| compound | symmetry | case | method | calculated band-gap energy [eV] | experiment |
|---|---|---|---|---|---|
| Sn2GeSi | Cm | - | RPBE | 0.00 | - |
| tetragonal BaTiO3 | P4mm | -3% uniaxial strain along [001], other dimensions held | GW (G0W0@LDA) | 3.35 | unstrained BaTiO3 (P4mm): band gap = 3.1 eV (powder, diffuse reflectance) |
| orthorhombic intermetallic ScFePd | #74 | - | SCAN | 0.00 | - |
| rhombohedral Ge₄SnSiN₈ | #160 | biaxial ε∥ = -1%, (0001) plane | revPBE | 1.39 | - |
| hexagonal SnZnSSe | #187 | at a pressure of 4 GPa | HSE06@PBE | 0.66 | - |
| monoclinic In₃GaP₂As₂ | #8 | +0.5% uniaxial strain parallel to [010] | HSE06@PBE | 0.85 | - |
| monoclinic NbSiC₂ | #6 | biaxial ε∥ = +3.6%, (001) plane | PW91 | 0.00 | - |
| hexagonal molybdenum vanadium sulfide (MoVS₄) | #187 | +2% [11̄00] uniaxial strain, lateral dimensions fixed | PBEsol | 0.00 | - |
| marcasite-type FeSe₂ | - | biaxial ε∥ = +2%, (010) plane | PBEsol | 0.26 | unstrained FeSe2 (Pnnm): band gap = 0.9 eV |
| RbPb2PBr2 | P-6m2 | +2% biaxial strain in the (0001) plane | HSE06@PBE | 0.45 | - |
| tetragonal hafnium titanium zirconium oxide (HfTiZr₂O₈) | #121 | under biaxial strain of +2.25% in the (001) plane, other dimensions fixed | B3LYP | 5.24 | - |
| monoclinic Ga₂Al₂P₃As | #6 | under biaxial strain of +3.6% in the (100) plane, other dimensions fixed | HSE06@PBE | 1.72 | - |
| trigonal beryllium zinc selenide (BeZnSe₂) | #156 | - | HSE06@PBE | 3.35 | - |
| rhombohedral RbAsF₆ | #148 | - | GW (G0W0@PBE) | 10.13 | - |
| molybdenum rhenium selenide (MoReSe₄) | - | 2D form, both in-plane lattice constants changed by +3% | WC | 0.00 | - |
| HgSnAsBi | R3m | at 2 GPa | r2SCAN | 0.00 | - |